SevenNet-l3i5 (machine-learned potential) gives Mn3Ni3Sn2 in Amm2, no. 38 a bulk modulus B0 of 135 GPa. PET-OMat-S (machine-learned potential) predicts that Mo3Co2Ni in Cmmm has a bulk modulus B0 of 241 GPa. DFT-PBEsol predicts that GaAlSb2 in P3m1, no. 156 has a bulk modulus B0 of 52 GPa. PET-OMAD-S (machine-learned potential) gives YSc4In2N7 in R3m a bulk modulus B0 of 186 GPa. SevenNet-0 (machine-learned potential) predicts that LiPtCu in Imma, no. 74 has a bulk modulus B0 of 110 GPa. MACE-MPA-0 (machine-learned potential) gives Lu2ScAlO6 in P4/mmm a bulk modulus B0 of 183 GPa. DFT-PBE gives InAlO3 in R3c, no. 161 a bulk modulus B0 of 168 GPa. PET-MAD-S 1.6 (machine-learned potential) predicts that copper indium oxide (CuInO2) in P63/mmc, no. 194 (on the lattice of CuScO2) has a bulk modulus B0 of 186 GPa. PET-MAD-S 1.6 (machine-learned potential) predicts that B4PAsSb2 in P3m1, no. 156 has a bulk modulus B0 of 128 GPa. MACE-MPA-0 (machine-learned potential) predicts that Lu2GaAlO6 in Cm, no. 8 has a bulk modulus B0 of 139 GPa. PET-OMAD-S (machine-learned potential) predicts that KZn4As3 in P4/mmm has a bulk modulus B0 of 36 GPa. MACE-MPA-0 (machine-learned potential) predicts that Ta5Co11 in P4mm has a bulk modulus B0 of 211 GPa. PET-OMat-S (machine-learned potential) gives Pt2Ni2GeSi3 in Pm, no. 6 a bulk modulus B0 of 159 GPa. bond-order (force field) predicts that zinc telluride (ZnTe) has a bulk modulus B0 of 58 GPa. Measurements on it find a bulk modulus of 51 GPa. SevenNet-0 (machine-learned potential) predicts that Ti2Ta2NbRu5 in P4/mmm has a bulk modulus B0 of 229 GPa. DFT (LDA) gives Cd3HgS3Se in P3m1 a bulk modulus B0 of 64 GPa.